Calculated properties

With RPBE, we obtain for skutterudite nickel triphosphide (slab: large) a *COOH adsorption energy ΔE from RPBE of -0.52 eV, a *HCOO adsorption energy ΔE from RPBE of -0.61 eV and a ΔE_COOH* − ΔE_HCOO* calculated with RPBE of 0.09 eV.

With r2SCAN+rVV10, we obtain for Al$_{2}$Si$_{9}$C$_{9}$O$_{4}$ in P3m1, No. 156 a V/N of 10 Å³ per atom.

With r²SCAN, we obtain for the (001) surface of Sc5GaS4 in I4/m a workfunction of 3.2 eV.

Calculations on Li6UZr2N6 in P-31m with HSE yield a computed direct band gap of 0.38 eV.

With r2SCAN+rVV10, we obtain for LiDyTe$_{2}$ in R$\bar{3}$m, No. 166 an incompressibility of 37 GPa.

With HSE, we obtain for SnGeO$_{3}$ in R$\bar{3}$, No. 148 a computed electronic band gap of 3.3 eV.

With rev-vdW-DF2, we obtain for BaH2S4 in P21 a ΔE$_{f}$ of -0.7 eV per atom.

Calculations on TaO(AsO$_{4}$) in Pnma, No. 62 with HSE yield a computed electronic band gap of 5.5 eV.

Calculations on CaTa$_{4}$C$_{5}$ in R$\bar{3}$m, No. 166 with GGA-PBEsol yield a computed electronic band gap of 0.0 eV.

With r2SCANh, we obtain for ZnAlAsS in R3m, No. 160 a computed direct band gap of 2.38 eV, a computed electronic band gap E$_{g}$ with SOC included of 2.29 eV, a mass density of 3.90 g/cc and an E$_{hull}$ (compound itself excluded from the hull) of 3 meV atom⁻¹.

With r²SCAN, we obtain for BiIr2O6 in P-31m, trigonal a mass density of 9.91 g/cc, an E$_{hull}$ (compound itself excluded from the hull) of 66 meV atom⁻¹ and a cohesion energy of 4.68 eV per atom.

Calculations on Li3Zn2Be2Al3S10 in P21 with r²SCAN yield a computed direct band gap of 4.05 eV.

Calculations on Hg2Br3F in C2/m with r2SCAN+rVV10 yield a ΔE$_{f}$ of -0.8 eV per atom.

With r2SCAN+rVV10, we obtain for Sr$_{3}$C$_{14}$O$_{3}$ in P2$_{1}$, No. 4 a ΔE$_{f}$ of -0.8 eV per atom.

With HSE, we obtain for rock salt barium monotelluride a total magnetic moment per atom of 0.0 μB/atom.

Calculations on vanadyl arsenate in P4/n, No. 85 with HSE yield a computed direct band gap of 3.90 eV and a computed electronic band gap E$_{g}$ with SOC included of 3.78 eV.

Calculations on alpha-gallium oxide hydroxide in Pnma, No. 62 with r2SCAN+rVV10 yield a computed electronic band gap of 4.4 eV. As measured, GaO(OH) (Pnma) has a band gap of 4.9 eV (nanostructure, UV-vis absorption).

Calculations on LaAl$_{3}$SiC$_{4}$ in C2/m, No. 12 with revTPSS yield a computed direct band gap of 0.38 eV.

With r2SCAN+rVV10, we obtain for Ti$_{5}$Re$_{4}$Hg$_{3}$ in P4/mmm, No. 123 a V/N of 17 Å³ per atom.

Calculations on CsRbPdTeO$_{5}$ in P2$_{1}$/m, No. 11 with r²SCAN yield a mass density of 5.82 g/cc and a cohesion energy of 3.74 eV per atom.

Calculations on Mg$_{4}$Zn$_{3}$O$_{7}$ in Cmmm, No. 65 with r²SCAN yield an incompressibility of 178 GPa.

Calculations on FeTi3TaO10 in Fdd2 with r2SCAN+U yield a largest atom-resolved magnetic moment of 3.99 Bohr magnetons, a volume magnetization μ$_{0M}$ of 0.00 T and an energy of the lowest non-ferromagnetic order relative to the ferromagnetic state of -1 meV per magnetic atom.

With r²SCAN, we obtain for Hf$_{18}$Si$_{19}$ in Pmmn, No. 59 an incompressibility of 158 GPa.

With HSE, we obtain for CaTi$_{2}$O$_{5}$ in P2$_{1}$, No. 4 a computed electronic band gap of 3.2 eV.

With HSE, we obtain for CuSc5O8 in F-43m a total magnetic moment per atom of 0.0 μB/atom.

With r2SCAN+rVV10, we obtain for Sb2TeSe2 in P21/c a mass density of 5.77 g/cc, an E$_{hull}$ (compound itself excluded from the hull) of 28 meV atom⁻¹ and a cohesion energy of 2.89 eV per atom.

With r²SCAN, we obtain for Hf$_{2}$ZrO$_{6}$ in P2$_{1}$/c, No. 14 a V/N of 12 Å³ per atom.

Calculations on FeMoO4Cl in P4/nmm, tetragonal with r2SCAN+U+rVV10 yield a degree of elongation of the equilibrium particle shape of 1, a flatness of the crystal's equilibrium form of 1.47, an area fraction of the dominant facet family in the Wulff shape of 31 %, an average surface energy of the equilibrium crystal shape of 0.43 J/m^2, an E$_{form}$ (5 nm NP) of -1.617 eV per atom and a sphericity of the Wulff shape of 0.90.

Calculations on a L10 NiPt(101) slab (slab: large) with r²SCAN yield a ΔE$_{ads}$(H$_{2}$O) at the r²SCAN level of -0.55 eV, a ΔE$_{ads}$(NH$_{3}$) at the r²SCAN level of -0.92 eV and a ΔE$_{ad}$(H$_{2}$O) − ΔE$_{ad}$(NH$_{3}$) from DFT with r²SCAN of 0.36 eV.

With r2SCAN+rVV10, we obtain for Cs5RbPtTe2 in Pm a mass density of 4.86 g/cc, an E$_{hull}$ (compound itself excluded from the hull) of 27 meV atom⁻¹ and a cohesion energy of 2.61 eV per atom.

With r²SCAN, we obtain for FeCoSb in F$\bar{4}$3m, No. 216 a shear modulus of 61 GPa and an elastic modulus (E) of 160 GPa.

With HSE, we obtain for ThB$_{2}$O$_{5}$ in I$\bar{4}$2d, No. 122 a computed electronic band gap of 5.6 eV.